DFT results

LDA predicts that MgZn₃O₄ (space group No. 156) (+1.5% uniaxial strain along [0001]) has a theoretical smallest direct gap of 1.129 eV. In the lab, MgZn3O4 (alloy, P63mc) shows a band gap of 3.83 eV (film, optical absorption).
HSEsol predicts that zirconium oxide (ZrO₂) (space group No. 12) (on the lattice of SnO2) has a theoretical smallest direct gap of 6.021 eV. Experiment gives unstrained ZrO2 (monoclinic, P21/c) a smallest direct gap of 5.3 eV (electron energy loss spectroscopy).
HSE06 gives AgGaSnO4 (space group I-4) a theoretical smallest direct gap of 2.534 eV.
HSE06 predicts that alpha-quartz SiO2 (space group P3221) has a theoretical smallest direct gap of 7.970 eV. Experimentally, SiO2 (P42/mnm) has an optical gap of 8.75 eV (single crystal, 290 K, optical absorption threshold).
HSE06 predicts that In2AlGaS4 (space group Cm) (-0.5% biaxial strain in the (010) plane) has a theoretical smallest direct gap of 1.953 eV.
LDA gives ScIn₂AlN₄ (space group No. 10) a theoretical smallest direct gap of 1.708 eV.
DD-RSH-CAM predicts that SrMg₂SbBi (space group No. 156) (on the lattice of BaMg2SbBi) has a theoretical smallest direct gap of 1.266 eV.
DD-RSH-CAM gives LiAgGa2S4 (space group I-4) a theoretical smallest direct gap of 3.832 eV.
HSE06 predicts that Al₂In₃Ga₃N₈ (space group No. 156) has a theoretical smallest direct gap of 1.421 eV.
HSE06 gives rutile MgF2 (space group P42/mnm) a theoretical smallest direct gap of 9.381 eV. As measured, it has a band gap of 12.2 eV.
mTASK predicts that Ag₂HgBr₂I₂ (space group No. 1) (+1.5% biaxial strain in the (010) plane) has a theoretical smallest direct gap of 2.302 eV.
r2SCANh predicts that magnesium silicon nitride (MgSiN₂) (space group No. 160) (on the lattice of MgGeN2) has a theoretical smallest direct gap of 2.253 eV. Experiment gives MgSiN2 (Pna21) a smallest direct gap of 6.35 eV (film, optical transmittance).
SCAN0 predicts that CuGaBr4 (space group I-4) (on the lattice of CuAlBr4) has a theoretical smallest direct gap of 4.309 eV.
HSE06 gives GaAlAs₂ (space group No. 156) (+0.5% biaxial strain in the (0001) plane) a theoretical smallest direct gap of 1.529 eV.
HISS predicts that MgHg₂BeTe₄ (space group No. 115) has a theoretical smallest direct gap of 1.770 eV and a hole mass (harmonic mean over directions) of 0.239 m_e.
PBE0-1/3 predicts that SrPb₂S₃ (space group No. 164) has a theoretical smallest direct gap of 2.674 eV.